compound  space group  method  result  measured
potassium ditungstate  I4/mmm, #139  DFT-r2SCAN  total magnetic moment per atom 0.0 μ_B/atom  -
Li2GeVO5  P4/nmm, #129  DFT-r2SCAN  ρ_calc 3.78 g/cc; decomposition energy ΔEd (compound minus competing phases) 6 meV per atom; E_coh 5.19 eV per atom  -
AlSbI6  C2/c  r2SCAN+rVV10  mean atomic volume 45 A^3/atom  AlSbI6 (C2/m): volume = 43.04 Å³/atom (diffraction)
NaTaSe2  P6_3/mmc, #194  HSEsol  mean atomic volume 20 A^3/atom  -
CsNi2F6  Fd-3m, #227  r2SCAN+U  magnetisation μ0M 0.27 T; modulus of the electron spin polarization P(EF) 100 %  -
Gd12Ru2Cu3Ag2  Imm2, #44  DFT-r2SCAN  ρ_calc 8.45 g/cc; decomposition energy ΔEd (compound minus competing phases) 63 meV per atom; E_coh 4.27 eV per atom; electronic density of states at the Fermi level N(EF) 0.83 per eV per atom  -
yttrium hafnate  Cmcm, #63  DFT-r2SCAN  total magnetic moment per atom 0.0 μ_B/atom  -
LiTlS2  Pna2_1, #33  DFT-r2SCAN  energy release (−ΔE) on reactive uptake of O2 4.79 eV per molecule; O2 uptake by weight in the first reaction step 11.6 %  -
KZnBe3F9  P-6c2  an optimally tuned hybrid (PBE-based, with a spin-orbit correction)  computed Eg,dir − Eg,fund (OT hybrid functional) 0.03 eV  -
Li3Mn(CN2)N  P4/nmm, #129  r2SCAN+rVV10  mean atomic volume 10 A^3/atom  -
HfTi2Ni9  P4/mmm, #123  DFT-r2SCAN  total magnetic moment per atom 0.0 μ_B/atom  -
Gd2IrPt3  R-3m, #166  DFT-r2SCAN  mean atomic volume 19 A^3/atom  -